tetragonal BaRaTe6 [#81]; PBEsol+SOC; mean atomic volume: 33.7 Å3/atom
CdIn2SnO6 [R3], -1.5% uniaxial strain along [1-100]; RS-DDH; calculated minimum direct band gap: 3.113 eV
Ca2LaNbO6 [R3]; HSE06 hybrid DFT; calculated minimum direct band gap: 5.420 eV
orthorhombic K2Pt3Se4 [#69]; SevenNet-l3i5 (machine-learned potential); formation energy: -0.68 eV atom⁻¹
L21 HfPd2Sn; r2SCAN meta-GGA; softest optical mode frequency at q = 0 (negative if unstable): 89.37 cm-1
WP2 [C2/m]; r2SCAN meta-GGA; mean atomic volume: 14.7 Å3/atom; vs measured: volume = 14.60 Å³/atom (diffraction)
ScPtNi2 [P4/mmm], at 10 GPa; MS-B86bl; magnetization M: 0.17 Bohr magnetons per atom
HgZn4Te4S [I-4]; HSE06 hybrid DFT; calculated minimum direct band gap: 1.732 eV
monoclinic CrMoAu10 [#12]; HISS; magnetization M: 0.71 Bohr magnetons per atom
MoP2 [C2/m], +1.5% biaxial strain in the (001) plane; r2SCAN meta-GGA; unit cell dimension a: 8.605 angstrom; lattice parameter b: 3.217 angstrom; unit cell dimension c: 7.453 angstrom; crystallographic density Dx: 5.850 g cm⁻³; mean distance to the closest neighbouring atom: 2.407 angstrom; minimum first-shell distance around P: 2.217 angstrom; vs measured: MoP2 (C2/m): c = 7.472 Å (X-ray diffraction, on the paper's own axes)
hexagonal Ti4Zn3 [#191]; SevenNet-0 (machine-learned potential); elastic modulus C44: 24.52 GPa; VRH Poisson's ratio: 0.404; polycrystalline longitudinal sound velocity: 4.892 km s⁻¹; polycrystalline transverse sound velocity: 1.966 km s⁻¹; elastic Debye temperature θD: 266.7 K
monoclinic Co2Fe3 [#12], (001) in-plane biaxial strain of +2.4%; MEAM (force field) (remark: without LO-TO splitting); ω_max(Γ): 270 cm-1